First-principles data

With DFT-r2SCAN, we obtain for Ti2Ca2As2OCl2 (I4/mmm, tetragonal) (+0.75% biaxial strain in the (001) plane) a net moment of 0.16 μB/atom.
Calculations on Ni7Si (Fm-3m, cubic) with DFT-r2SCAN yield a net moment of 0.45 μB/atom.
Calculations on FePb4S2Te3 (I4mm) with TASK yield a net moment of 0.40 μB/atom.
Calculations on Sn3Rh2RuU3 (P-6, hexagonal) (+1.5% biaxial strain in the (0001) plane) with BEEF-vdW yield a net moment of 0.68 μB/atom.
Calculations on PdMn (P4/mmm, tetragonal) with PBEsol+SOC (remark: not the ground state) yield a net moment of 2.18 μB/atom.
Calculations on Mn2CoFe3 (C2/m, monoclinic) with HSEsol yield a net moment of 2.89 μB/atom.
Calculations on Fe2AlB2 (Cmmm) (+2.4% uniaxial strain along [100]) with DFT-r2SCAN yield a net moment of 0.60 μB/atom. In the lab, unstrained Fe2AlB2 (Cmmm) shows a saturation moment per atom of 0.48 μB (2 K, saturation magnetisation).
With DFT-HSE06, we obtain for Fe4BaO7 (P63/m, hexagonal) (remark: not the ground state) a net moment of 1.67 μB/atom.
With PBEsol+U, we obtain for VCsCl3 (P63/mmc, hexagonal) (+1.5% biaxial strain in the (0001) plane) (remark: doubtful: the run may have ended in a false, metastable or unconverged electronic or spin state) a net moment of 0.45 μB/atom.
Calculations on Al3NiCaO7 (Cmme, orthorhombic) with PBE+U yield a net moment of 0.00 μB/atom.
With DFT-PBEsol, we obtain for Ga2Cr5C3 (R-3m, rhombohedral) a net moment of 0.09 μB/atom.
Calculations on NiCo2Ta (I-4m2, tetragonal) (+4.5% shear strain between [100] and [001]) with DFT-PBEsol yield a net moment of 0.38 μB/atom.
Calculations on MnCaO2 (Pmmn, orthorhombic) (at 2 GPa) with OFR2 yield a net moment of 1.25 μB/atom.
With rVV10, we obtain for Ni4Rh (I4/mmm, tetragonal) (+1% biaxial strain in the (001) plane) a net moment of 0.69 μB/atom.
Calculations on VHfS4 (I-4) with BEEF-vdW yield a net moment of 0.17 μB/atom.
With DFT-PBEsol, we obtain for Pb2Nb3Ti3 (R32, rhombohedral) a net moment of 0.03 μB/atom.
Calculations on SnVTeS2Se (Cm, monoclinic) (on the lattice of NbSnTeS2Se) with HSE03 yield a net moment of 0.23 μB/atom.
With DFT-r2SCAN, we obtain for NiCoFe2Mn (Fmm2, orthorhombic) a net moment of 1.76 μB/atom.
Calculations on AuCu3-type Sn3Gd with PBEsol+U (remark: not the ground state) yield a net moment of 1.78 μB/atom.
Calculations on Al3Cr4Hf (P4/mmm, tetragonal) with DFT-HSE06 (remark: doubtful: it relaxed to a cell whose proportions differ from the given one's by over 8%) yield a net moment of 1.57 μB/atom.
Calculations on Co2FeTa2 (Immm, orthorhombic) with WC yield a net moment of 0.40 μB/atom.
Calculations on CrC (Fm-3m) (-3% biaxial strain in the (001) plane) with WC yield a net moment of 0.00 μB/atom.
Calculations on Ni6PdCo2Fe3 (Pmm2, orthorhombic) with DFT-HSE06 yield a net moment of 1.53 μB/atom.
Calculations on Ca2CrI6 (P-31m) (at 1 GPa) with DFT-HSE06 yield a net moment of 0.44 μB/atom.